Simulation summary

1. trigonal Zn5In3 [P3m1]: PET-OMat-S (machine-learned potential) (remark: doubtful: it relaxed to a cell whose proportions differ from the given one's by over 8%; without LO-TO splitting) top optical phonon 179 cm-1
2. Ba2TiZrO6 [P4/mmm]: MACE-MPA-0 (machine-learned potential) energy of formation -3.3 eV/atom
3. triclinic SiPCl [P1], under uniaxial strain of -0.8% in the [001] direction: r2SCAN+D3(BJ) lattice constant a 5.434 Å, lattice constant b 5.439 Å, lattice constant c 6.119 Å, density 2.007 g/cm³, mean distance to the nearest neighbour 2.075 Å, shortest distance from Si to its first shell of neighbours 2.051 Å
4. hexagonal WMo2N3 [P-6m2], under uniaxial strain of -2% in the [0001] direction: SevenNet-l3i5 (machine-learned potential) energy relative to the unstrained cell 5.987 meV/atom, uniaxial stress, positive in tension -9.198 GPa
5. α-SmB3O6: PBEsol density 4.547 g/cm³, mean distance to the nearest neighbour 1.483 Å, lattice constant a 10.02 Å, lattice constant b 8.331 Å, lattice constant c 6.205 Å, β of the conventional cell 128.2 °; vs observed: b = 8.055 Å (single crystal, single-crystal X-ray diffraction, on the paper's own axes)
6. Pd2TeSeS2, 2D form, -1% equibiaxial in-plane strain: PBE energy relative to the unstrained cell 1.960 meV/atom, mean in-plane stress, positive in tension -0.532 N/m
7. tetragonal Pb2ScBiO6 [P4/mmm]: r2SCAN (remark: doubtful: the gap is so narrow that the bands may be crossed or inverted) calculated smallest direct gap 0.197 eV
8. MgZnO2 [R3m]: PBEsol lowest optical phonon at the zone centre (negative if imaginary) 117.1 cm⁻¹, mean electronic relative permittivity 3.865
9. tetragonal TaPbGe2 [P-4m2]: PBEsol density 7.820 g/cm³, mean distance to the nearest neighbour 2.577 Å, lattice constant a 4.402 Å, lattice constant c 5.846 Å, mean distance from the Ta site to its 4 nearest neighbours 2.502 Å
10. ZrTiN [Cmmm], +2% uniaxial strain along [010]: PBE lattice constant a 6.997 Å, lattice constant b 7.826 Å, lattice constant c 3.160 Å, density 5.876 g/cm³, mean distance to the nearest neighbour 2.159 Å, shortest distance from N to its first shell of neighbours 2.101 Å
11. GeWO5 [Amm2]: PET-OMat-S (machine-learned potential) lowest optical phonon at the zone centre (negative if imaginary) 83.19 cm⁻¹
12. orthorhombic PdSi: PBEsol density 7.679 g/cm³, mean distance to the nearest neighbour 2.430 Å, lattice constant a 5.548 Å, lattice constant b 3.450 Å, lattice constant c 6.077 Å, mean distance from the Pd site to its 6 nearest neighbours 2.501 Å; vs observed: density = 7.69 g/cm³, a = 5.617, b = 3.391, c = 6.153 Å (diffraction, on the paper's own axes)
13. orthorhombic PtCu5Al6 [Pmmm]: PBE density of states within about 0.4 eV of the Fermi level 0.234 states/eV per atom
14. orthorhombic SiO2 [Pccn], +3% (100) biaxial strain: Vashishta (force field) energy relative to the unstrained cell 5.952 meV/atom, mean in-plane stress, positive in tension 2.292 GPa
15. GeInGaSe4 [I-4m2], on the lattice of GeBiGaSe4: PBE calculated band gap 0.0 eV
16. orthorhombic Ga3PAs2 [Imm2]: r2SCAN calculated band gap 1.4 eV
17. β-Ge3N4 [P63/m], +1% biaxial strain in the (0001) plane: PET-OMAD-S (machine-learned potential) energy relative to the unstrained cell 3.065 meV/atom, mean in-plane stress, positive in tension 3.915 GPa
18. orthorhombic BaPb [Cmcm]: PBEsol+D3 density of states within about 0.2 eV of the Fermi level 0.432 states/eV per atom
19. trigonal La2YAlO6 [P3m1]: PBE mean electron mass 0.61 m_e
20. tetragonal Sr2TiSnO6 [I4/m], under uniaxial strain of -1.6% in the [100] direction: rigid-ion Morse (force field) (remark: doubtful: this method may have relaxed the cell to another structure than the given one) lowest optical phonon at the zone centre (negative if imaginary) 42.57 cm⁻¹
21. hexagonal LiCl [P6_3mc], under uniaxial strain of +1.6% in the [0001] direction: PBE0 calculated smallest direct gap 8.056 eV; vs observed: unstrained LiCl (rock salt, Fm-3m): band gap = 9.4 eV (mostly low-temperature values)
22. orthorhombic La2Ti2O7 [Cmc2_1], under uniaxial strain of -3.6% in the [010] direction: PBEsol calculated band gap 2.8 eV; vs observed: unstrained La2Ti2O7 (P21): optical gap = 4.0 eV
23. PbAsSe, sheet: r2SCAN+rVV10 calculated smallest direct gap 0.974 eV
24. L21 Co2FeAl, under uniaxial strain of +0.5% in the [001] direction: vdW-DF-cx net moment 1.2 μB/atom; vs observed: unstrained Co2FeAl (Fm-3m): saturation moment per atom = 1.24 μB (bulk)